With optB88-vdW, we obtain for orthorhombic Pb2TiHfO6 (Pmm2, no. 25) a calculated smallest direct gap of 2.520 eV.
Calculations on tetragonal SnCSi6 (P-42m, no. 111) (-0.5% isotropic strain within the (001) plane) with GGA-PBEsol yield a volume of 18.5 Å³ per atom.
With MACE-MPA-0 (machine-learned potential), we obtain for PtPdNi2Ge4 (Pm) (remark: without LO-TO splitting) a highest zone-center phonon frequency of 230 cm⁻¹.
With PET-OMat-S (machine-learned potential), we obtain for rhombohedral silver antimony disulfide (R3m, no. 160) a formation energy of -0.14 eV per atom. Experiment gives AgSbS2 (phase not stated) a formation enthalpy of -0.267 eV/atom (298 K, EMF).
With GFN1-xTB (tight binding), we obtain for 15R-carborundum (R3m, no. 160) (+1.2% isotropic strain within the (0001) plane) a hole mass (harmonic mean over directions) of 0.878 m_e, an energy relative to the unstrained cell of 4.886 meV/atom and a mean in-plane stress, positive in tension of 5.665 GPa. Experimentally, unstrained SiC (6H, P63mc) has a hole mass of 1 m_e.
With GGA-PBEsol, we obtain for FeCo2Ni3 (C2/m) (at 5 GPa) a density of states at the Fermi level of 1.050 states/eV per atom, a spin polarisation near the Fermi level of -70.72 % and a largest spin moment on one atom of 2.604 μB.
Calculations on Pb4SSe3 (Pmm2) with GLLB-SC (remark: doubtful) yield a mean electron effective mass of 0.18 electron masses.
Calculations on monoclinic GaB2N2P (Cm, no. 8) (under an applied pressure of 10 GPa) with rev-vdW-DF2 yield a volume of 11.0 Å³ per atom.
Calculations on hexagonal Lu8Te (P-62m, no. 189) (under uniaxial strain of -1% in the [11-20] direction) with r²SCAN yield a density of states within about 0.2 eV of the Fermi level of 0.833 states/eV per atom, an energy relative to the unstrained cell of 0.782 meV/atom and a uniaxial stress, positive in tension of -0.894 GPa.
With PET-OMat-S (machine-learned potential), we obtain for tetragonal Ti2Ag (I4/mmm, no. 139) (under uniaxial strain of -1.5% in the [110] direction) a lowest optical phonon at the zone centre (negative if imaginary) of 119.2 cm⁻¹.
With GGA-PBEsol, we obtain for CuAu-type NaBi (under an applied pressure of 0.5 GPa) a calculated band gap of 0.00 eV. In experiments on NaBi (P4/mmm) at ambient pressure, the band gap is 0 eV (a metal, no gap).
Calculations on trigonal CSn5 (P3m1, no. 156) with GGA-PBE yield a volume of 29.5 Å³ per atom.
Calculations on hexagonal InCu2 (P6/mmm, no. 191) (in the LaCu2 lattice) with GGA-PBEsol yield a resistivity times mean free path, ρλ (in the basal plane) of 8.698 10⁻¹⁶ Ω m² and a resistivity times mean free path, ρλ (along c) of 8.452 10⁻¹⁶ Ω m².
With rigid-ion Morse (force field), we obtain for SiGeO4 (I-4m2) an elastic constant C44 of 128.1 GPa, a Poisson's ratio (Hill average) of 0.315, a longitudinal speed of sound in a polycrystal of 9.107 km/s, a transverse speed of sound in a polycrystal of 4.737 km/s and an elastic Debye temperature of 743.2 K.
With EAM (force field), we obtain for Fe7Co (C2/m) (-1.5% uniaxial strain along [001]) an energy relative to the unstrained cell of 2.569 meV/atom and a uniaxial stress, positive in tension of -4.845 GPa.
Calculations on rhombohedral lithium indate (R-3m, no. 166) (+1.5% uniaxial deformation along [0001], cell otherwise fixed) with LAK yield an energy relative to the unstrained cell of 0.796 meV/atom and a uniaxial stress, positive in tension of 1.916 GPa.
With PET-OMat-S (machine-learned potential), we obtain for trigonal Hf2ZrMoN4 (P3m1, no. 156) (-2% isotropic strain within the (0001) plane) an energy relative to the unstrained cell of 10.90 meV/atom and a mean in-plane stress, positive in tension of -7.588 GPa.
With revPBE+D3(BJ), we obtain for cubic Na4BrCl3 (Pm-3m, no. 221) a calculated band gap of 5.18 eV.
Calculations on wurtzite cuprous hydride (ε_biax = +2% in the (10-10) plane, all other strains zero) with CHGNet 0.3.0 (machine-learned potential) yield a lowest optical phonon at the zone centre (negative if imaginary) of 89.04 cm⁻¹.
With vdW-DF-C09, we obtain for trigonal Nb2S3Se (P3m1, no. 156) a volume of 19.5 Å³ per atom.
With EAM (force field), we obtain for TiCo2 (Fd-3m) (on the lattice of ZrCo2) (remark: without LO-TO splitting) a highest zone-center phonon frequency of 372 cm⁻¹.
Calculations on rhombohedral Cu3TaTe3Se (R3m, no. 160) (-2.4% isotropic strain within the (10-10) plane) with r2SCAN0 yield a calculated smallest direct gap of 2.945 eV.
Calculations on CuPt-ordered Ga2PAs (R3m) with HSE06@PBE yield a calculated band gap of 1.98 eV. In the lab, Ga2PAs (alloy, F-43m) shows a band gap of 2.0 eV (300 K).
Calculations on CsRbCl2 (P-3m1) (+1% biaxial strain in the (0001) plane) with GW (G₀W₀@PBE) yield a calculated band gap of 7.61 eV.